- Rb2Sn2O3 (space group R-3m), -0.5% biaxial strain in the (0001) plane: SevenNet-0 (machine-learned potential) volume 24.7 Å^3/atom [experiment: unstrained Rb2Sn2O3 (R-3m): volume 23.07 Å³/atom (diffraction)]
- trigonal In3PAs2 (space group P3m1), uniaxial strain ε = +2% along [0001]: DFT (LDA) volume 27.0 Å^3/atom
- hexagonal Al5CuRu4 (space group P-6m2): DFT (LDA) volume 13.4 Å^3/atom
- rhombohedral FeRuBi2O6 (space group R3), biaxial ε∥ = +2%, (0001) plane: MACE-MPA-0 (machine-learned potential) volume 13.3 Å^3/atom
- MnS (space group P63/mmc), -0.8% uniaxial strain along [11-20]: PET-OMat-S (machine-learned potential) volume 15.0 Å^3/atom [experiment: unstrained MnS (F-43m): volume 21.95 Å³/atom (diffraction)]
- trigonal ordered InSe0.75S0.25 (space group P3m1): PBE+D3(BJ) volume 28.9 Å^3/atom
- monoclinic ordered Ta0.2Nb0.8N (space group Cm), uniaxial strain ε = -2% along [001]: DFT-r2SCAN volume 10.7 Å^3/atom
- Ruddlesden-Popper ZrSr2O4 (space group I4/mmm), biaxial ε∥ = -3%, (001) plane: DFT-r2SCAN volume 14.9 Å^3/atom
- CdI2-type rhodium ditelluride: PBE+rVV10L volume 24.1 Å^3/atom [experiment: RhTe2 (Pa-3): volume 22.27 Å³/atom (diffraction)]
- orthorhombic ordered Sn0.75Si0.25O2 (space group Immm): MACE-MPA-0 (machine-learned potential) volume 11.4 Å^3/atom
- YPb2BiO6 (space group Fm-3m): SevenNet-l3i5 (machine-learned potential) volume 16.0 Å^3/atom
- cubic Ti2Co (space group Fm-3m): MACE-MPA-0 (machine-learned potential) volume 15.9 Å^3/atom [experiment: Ti2Co (Fd-3m): volume 12.70 Å³/atom (diffraction)]
- monoclinic ZrGe3Si2N8 (space group C2), biaxial ε∥ = +1.5%, (001) plane: PET-OMAD-S (machine-learned potential) volume 11.4 Å^3/atom
- tetragonal HgMg2SeTe2 (space group I-4m2): r2SCAN+SOC volume 31.5 Å^3/atom
- face-centered cubic antimony: PBE+D3 volume 26.7 Å^3/atom [experiment: volume 24.49 Å³/atom (diffraction)]
- trigonal TaSi3C4 (space group P3m1): GFN1-xTB (tight binding) volume 11.9 Å^3/atom
- HfSi3C4 (space group P3m1), at 20 GPa: DFT-PBE volume 10.8 Å^3/atom
- MgZn2S3 (space group P3m1): DFT-r2SCAN volume 20.5 Å^3/atom
- tetragonal SnInAg6 (space group P4/mmm), biaxial ε∥ = +1%, (100) plane: PET-OMat-S (machine-learned potential) volume 19.3 Å^3/atom
- rhombohedral PdCo (space group R-3m): MEAM (force field) volume 13.2 Å^3/atom
- monoclinic ReFeCa2O6 (space group P2_1/c): PBE+U volume 12.1 Å^3/atom
- orthorhombic ordered W0.75Mo0.25S2 (space group Imm2): GFN1-xTB (tight binding) volume 17.2 Å^3/atom
- Mg2SiO4 (space group P-3m1): SevenNet-0+D3(BJ) (machine-learned potential) volume 10.5 Å^3/atom [experiment: Mg2SiO4 (Pnma): volume 10.37 Å³/atom (295 K, diffraction)]
- monoclinic Ni3Mg4 (space group C2/m): MACE-MPA-0 (machine-learned potential) volume 16.3 Å^3/atom